Simulation summary

| Compound | Space group | Case | Theory | Remark | Result | measured |
|---|---|---|---|---|---|---|
| Lu2VCrO6 | P4/mmm | - | SevenNet-0 (machine-learned potential) | - | volume 11.4 Å³/atom | - |
| P2Se5 | Fdd2 | -1.2% (100) biaxial strain | HSE06 | - | calculated band gap 1.22 eV | - |
| FePt2Ni | P4/mmm | under uniaxial strain of -1% in the [001] direction | PBE | - | calculated band gap 0.00 eV | - |
| GeSiN2O | Cm | - | PBEsol | - | volume 12.8 Å³/atom | - |
| CoPt | P63/mmc | ferromagnetically ordered | LDA | doubtful: it includes the strain energy of another functional's geometry | energy of formation 0.02 eV/atom | CoPt (P4/mmm): formation enthalpy = -25 kJ/mol (thermochemical compilation) |
| NiGeC | F-43m | - | BLYP | - | volume 13.0 Å³/atom | - |
| LiGaIr4O8 | F-43m | - | MACE-MPA-0 (machine-learned potential) | without LO-TO splitting | top optical phonon 456 cm-1 | - |
| InAlN2 | P3m1 | shear strain of +2.4% between the [1-100] and [0001] directions | PBE | - | mean distance to the nearest neighbour 1.985 Å; shortest distance from Al to its first shell of neighbours 1.880 Å; longest distance from Al to its first shell of neighbours 2.013 Å | - |
| CdZn5S6 | Cm | +2.4% (100) biaxial strain | PBE | - | volume 21.7 Å³/atom | - |
| Ir11Ni | P-6m2 | under uniaxial strain of +1.2% in the [1-100] direction | PBE | doubtful | energy relative to the unstrained cell 3.205 meV/atom | - |
| Pb3Cd3STe5 | Pmmm | - | PBE | - | lattice constant a 4.451 Å; lattice constant b 6.201 Å; lattice constant c 13.44 Å; density 7.290 g/cm³; mean distance to the nearest neighbour 3.071 Å | - |
| antifluorite Mg2Sn | Fm-3m | at 4 GPa | GW (G0W0@PBE) | - | calculated band gap 0.35 eV | Mg2Sn (antifluorite, Fm-3m) at ambient pressure: band gap = 0.35 eV |